Computed values

ZrO$_{2}$ (Pnma) by PBE0@PBE → computed smallest direct gap 7.007 eV; vs observed: ZrO2 (monoclinic, P21/c): smallest direct gap = 5.3 eV (electron energy loss spectroscopy)
Ti$_{3}$PbBa$_{2}$O$_{9}$ (P-3m1) by PBEsol → computed smallest direct gap 2.093 eV
Ni$_{2}$Pt$_{3}$Fe (P2/m) by PBEsol → shortest distance from Pt to its first shell of neighbours 2.600 Å, longest distance from Pt to its first shell of neighbours 2.692 Å
α-Al$_{2}$S$_{3}$ (P6$_{1}$), +1% biaxial strain in the (0001) plane by vdW-DF-C09 → computed band gap 3.0 eV; vs observed: unstrained Al2S3 (α, P61): band gap = 4.1 eV (300 K)
ordered MoS$_{0.25}$Se$_{0.25}$Te$_{1.5}$ (P3m1) by rev-vdW-DF2 → formation energy -0.4 eV/atom
ordered Cd$_{0.5}$Zn$_{0.5}$S (R3m) by PBEsol (remark: doubtful: the k-mesh, or the interpolation on it, may be too coarse) → mean electronic relative permittivity 6.302
ordered Ta$_{0.25}$Nb$_{0.75}$P (Pmm2), +1.2% biaxial strain in the (010) plane by SCAN (remark: doubtful: the k-mesh, or the interpolation on it, may be too coarse) → density of states within about 0.2 eV of the Fermi level 0.118 states/eV per atom
CdZn4S5 (R3m), +0.75% uniaxial strain along [0001] by PBEsol → hole mass (harmonic mean over directions) 0.503 m_e, energy relative to the unstrained cell 0.344 meV/atom, uniaxial stress, positive in tension 0.858 GPa